Simulation summary

Within DFT-PBE, In2B2PSbAs2 (space group C2, No. 5) is found to have a density ρ of 5.514 g/cc, an average nearest-neighbor distance of 2.221 Å, a unit cell dimension a of 11.65 Å, a cell length b of 5.662 Å, a c of 5.678 Å and an angle between the a and c axes of the conventional cell of 117.0 degrees.
Within r2SCAN+D3(BJ), hcp La (space group P63/mmc) (+2.4% uniaxial strain along [11-20]) is found to have a V/N of 37.1 Å³ per atom. When unstrained La (Fm-3m) is measured, the volume is 37.03 Å³/atom (diffraction).
Within r2SCAN+rVV10, Cd4HgS5 (space group Imm2) (+1% biaxial strain in the (001) plane) is found to have a V/N of 25.2 Å³ per atom.
Within optB88-vdW, argutite (germanium dioxide) (remark: without LO-TO splitting) is found to have a highest-frequency Γ mode without LO–TO splitting of 786 cm⁻¹. Measurements on GeO2 (P42/mnm) find a highest zone-centre phonon of 870 cm⁻¹ (rutile, single crystal, B2g, Raman).
Within DFT-PBEsol, MgGeO3 (space group C2/m) (-1.5% biaxial strain in the (001) plane) (remark: doubtful) is found to have a harmonic average of the effective mass of holes over crystal directions of 4.118 m_0.
LaMn4Zn8 (space group I4/mmm, No. 139) was studied in PET-OMat-S (machine-learned potential) (remark: without LO-TO splitting), where its highest-frequency Γ mode without LO–TO splitting equals 275 cm⁻¹.
Within DFT-r2SCAN, an isolated sheet of VCrI6 is found to have a magnetic moment per atom of 0.62 μB per atom.
Within TPSS, Fe13Ge3 (space group Pm-3m, No. 221) is found to have a magnetic moment per atom of 1.61 μB per atom.
MgZnSi2O6 (space group R3, No. 146) (-3.6% [11-20] uniaxial strain) was studied in DFT-HSE06, where its calculated direct gap Eg,dir equals 6.817 eV.
Within DFT-PBE, InGa3N4 (space group Pm, No. 6) (-2% [010] uniaxial strain) is found to have a unit cell dimension a of 5.401 Å, a cell length b of 3.235 Å, a c of 5.790 Å, a density ρ of 6.238 g/cc, an average nearest-neighbor distance of 1.980 Å and a shortest Ga–X distance (X in the first shell) of 1.922 Å.
Within PET-OMat-S (machine-learned potential), In4GaP5 (space group Imm2) (+1.5% uniaxial strain along [001]) is found to have an elastic strain energy of 1.060 meV per atom and a uniaxial normal stress (compression negative) of 0.924 GPa.
Within LAK, palladium(II) selenide (space group P63/mmc, No. 194) is found to have a heat of formation of -0.24 eV/atom.
cubic perovskite GeTiO3 was studied in DFT-PBE, where its Poisson's ratio (Hill) equals 0.300, its longitudinal wave velocity of the polycrystalline aggregate equals 7.814 km s⁻¹, its polycrystalline shear wave velocity equals 4.174 km s⁻¹ and its Debye temperature from elastic constants equals 612.0 K.
cesium hexafluoroarsenate (space group R-3, No. 148) was studied in DFT (LDA), where its V/N equals 14.8 Å³ per atom.
Within PET-MAD-S 1.6 (machine-learned potential), Ta2NbN3 (space group P-62m, No. 189) (shear strain of +4.5% between the [1-100] and [11-20] directions) is found to have an elastic strain energy of 10.75 meV per atom and a shearing stress of 6.545 GPa.
W2MoReTe8 (space group Pm) (+1.6% uniaxial strain along [100]) was studied in DFT-PBE, where its calculated band gap Eg equals 0.00 eV.